DFT results

orthorhombic ordered W<sub>0.5</sub>Mo<sub>0.5</sub>SSe [Pmc2<sub>1</sub>, #26], freestanding sheet, thickness 1 layer by HSE06+D3(BJ) => calculated E<sub>g</sub> (direct) 2.078 eV, direction-averaged hole mass m<sub>h</sub> (harmonic mean) 0.442 m0; vs lab value: W0.5Mo0.5SSe (alloy, P63/mmc): optical gap 1.74 eV (nanostructure, UV-Vis absorbance)
monoclinic Ga<sub>4</sub>BNP<sub>4</sub> [Cm, #8] by PET-MAD-S 1.6 (machine-learned potential) => heat of formation -0.35 eV/atom
Co2CuAl3 [P4/mmm], (110) surface, 4.0 Å film by SOGGA => calculated bandgap energy 0.00 eV
monoclinic Pd<sub>2</sub>Cu<sub>3</sub> [C2/m, #12], neutral point defect O<sub>i</sub>, 30 atoms per supercell by DFT (r2SCAN) => electronic DOS in a window of about ±0.4 eV centered on the Fermi energy 0.409 states/eV per atom
tetragonal Pd<sub>12</sub>Ag<sub>3</sub>Cu [P4/mmm, #123], neutral point defect V<sub>Pd</sub> (site 3 of 5), 32 atoms per supercell by BEEF-vdW => electronic DOS in a window of about ±0.4 eV centered on the Fermi energy 0.997 states/eV per atom
cubic Rb<sub>2</sub>AgNiF<sub>6</sub> [Fm-3m, #225], (110) surface plane, 11.9 Å thick layer by DFT (PBEsol) => E<sub>surf</sub> 0.43 J/m²
W2MoAl [Ama2], V substituting for Mo, 1 in 8 by DFT (PBEsol) => electronic DOS in a window of about ±0.4 eV centered on the Fermi energy 0.391 states/eV per atom
tetragonal WPd<sub>9</sub>Zn<sub>2</sub> [P4/mmm, #123] by PET-MAD-S 1.6 (machine-learned potential) => heat of formation -0.28 eV/atom